Simulation summary

Task: estimate the HSE06 result for Sn2Pb2S2TeSe (Pmm2, no. 25) (+3% isotropic strain within the (001) plane) (remark: doubtful: the step to a band edge, which was taken from another method's bands, may not hold here).
Answer: calculated electronic band gap 0.36 eV

Q: What does r²SCANh give for ordered Cd0.2Hg0.8Te (I-4m2, no. 119)?
A: The calculated electronic band gap is 0.17 eV.
When Cd0.2Hg0.8Te (alloy, F-43m) is measured, the band gap is 0.16 eV (298 K, optical absorption).

Q: What does LDA give for rock-salt InN (Fm-3m) (remark: doubtful: the gap is so narrow that the bands may be crossed or inverted)?
A: The calculated electronic band gap is 0.09 eV.
When InN (phase not stated) is measured, the band gap is 0.7 eV (298 K, low doping, approximate).

Q: What does HSE06@PBE give for ordered GaP0.5As0.5 (Pmn21, no. 31) (+1% isotropic strain within the (001) plane)?
A: The calculated electronic band gap is 1.77 eV.
In experiments on unstrained GaP0.5As0.5 (alloy, F-43m), the band gap is 2.0 eV (300 K).

Q: What does vdW-DF-cx give for Al5Co2 (P63/mmc, no. 194) (+3% isotropic strain within the (0001) plane)?
A: The calculated electronic band gap is 0.00 eV.

Q: What does LDA give for ε-FeSi-type nickel monosilicide (+1.6% isotropic strain within the (001) plane)?
A: The calculated electronic band gap is 0.00 eV.
Experiment gives unstrained NiSi (Pnma) a band gap of 0 eV (metallic, no gap).

Task: estimate the PBE result for a two-dimensional crystal of VS2 (vanadium disulfide) (remark: doubtful: the gap is so narrow that the bands may be crossed or inverted).
Answer: calculated electronic band gap 0.05 eV

Q: What does LDA give for FeAl (iron monoaluminide) (Pm-3m, no. 221) (+2.4% isotropic strain within the (001) plane)?
A: The calculated electronic band gap is 0.00 eV.
Experimentally, unstrained FeAl (Pm-3m) has a band gap of 0 eV (metallic, no gap).

Task: estimate the B3LYP result for h-ScN (P63/mmc).
Answer: calculated electronic band gap 1.87 eV
As measured, ScN (Fm-3m) has a band gap of 0.9 eV.

Task: estimate the rSCAN result for MoReO6 (Imma, no. 74) (external pressure of 4.5 GPa).
Answer: calculated electronic band gap 0.00 eV

Q: What does MS2 give for SnPb2I6 (P3m1, no. 156) (+1.5% isotropic strain within the (0001) plane)?
A: The calculated electronic band gap is 2.15 eV.

Task: estimate the LDA result for a two-dimensional crystal of ordered InTe0.5Se0.5 (uniaxial strain of +2% in the sheet plane, transverse to the shortest primitive vector, no Poisson relaxation).
Answer: calculated electronic band gap 1.05 eV

Q: What does LDA give for MnP-type platinum monogermanide (Pnma, no. 62) (-1.2% isotropic strain within the (001) plane)?
A: The calculated electronic band gap is 0.00 eV.
As measured, unstrained PtGe (Pnma) has a band gap of 0 eV (a metal, no gap).

Task: estimate the HSE06@PBE result for MgSe (P63mc).
Answer: calculated electronic band gap 3.44 eV
In experiments on MgSe (zinc blende, F-43m), the band gap is 4.05 eV (300 K).

Task: estimate the PBE result for Sc5YN6 (P-3m1, no. 164) (+2.4% isotropic strain within the (0001) plane).
Answer: calculated electronic band gap 0.00 eV

Task: estimate the revPBE result for CoZrP2 (P4/nmm) (+3% uniaxial strain along [001]).
Answer: calculated electronic band gap 0.00 eV